| formula | space group | system | measured | method | result |
|---|---|---|---|---|---|
| beta-silicon carbide | - | -3% uniaxial strain along [110] | unstrained SiC (F-43m): volume = 10.35 Å³/atom (diffraction) | GFN1-xTB (tight binding) | volume 11.1 Å³ per atom |
| tetragonal ordered CsCl0.5Br0.5 | P4/mmm | +3% biaxial strain in the (001) plane, other dimensions held | - | PBEsol+D3(BJ) | calculated smallest direct gap 4.584 eV |
| orthorhombic B3 C1 Os2 | Pmn21 | - | - | r²SCAN | density of states within about 0.4 eV of the Fermi level 0.352 states/eV per atom |
| cubic As1 Ni1 Tm1 | F-43m | - | - | r²SCAN | magnetic moment 0.64 μB per atom |
| WBiI | P-6m2 | at 1 GPa | - | rev-vdW-DF2 | lattice constant a 3.380 Å; lattice constant c 15.13 Å; density 11.54 g/cm³; mean distance to the nearest neighbour 2.860 Å; shortest distance from W to its first shell of neighbours 2.825 Å; longest distance from W to its first shell of neighbours 2.895 Å |
| L12 ScPd3 | Pm-3m | - | volume = 15.50 Å³/atom (diffraction) | SCAN | volume 15.6 Å³ per atom |
| tetragonal Ag1 I1 O4 | I-42m | - | - | GW (G0W0 from PBE) | calculated smallest direct gap 2.499 eV |
| monoclinic dicopper tin trisulfide | - | -0.8% uniaxial strain along [010] | - | MACE-MPA-0 (machine-learned potential) | energy relative to the unstrained cell 0.263 meV/atom; uniaxial stress, positive in tension -0.512 GPa |
| hexagonal As1 Br2 K1 Sn2 | P-6m2 | +2.4% shear strain between [0001] and [11-20] | - | PBEsol | lowest optical phonon at the zone centre (negative if imaginary) 47.12 cm⁻¹ |
| tetragonal S5 Ta2 | I4/mmm | - | - | PET-OMAD-S (machine-learned potential) | elastic constant C44 9.09 GPa |
| trigonal Mg2 Pb1 Se3 | P-3m1 | - | - | PBE | elastic constant C13 37.01 GPa; elastic constant C33 100.8 GPa; elastic constant C44 36.94 GPa; Poisson's ratio (Hill average) 0.259; longitudinal speed of sound in a polycrystal 4.142 km/s; transverse speed of sound in a polycrystal 2.362 km/s |
| ZrMoN2 | P-6m2 | +1% biaxial strain in the (0001) plane | - | PBEsol | density of states within about 0.2 eV of the Fermi level 0.265 states/eV per atom; mean Fermi velocity 2.328 10⁵ m/s; energy relative to the unstrained cell 3.711 meV/atom; mean in-plane stress, positive in tension 5.837 GPa |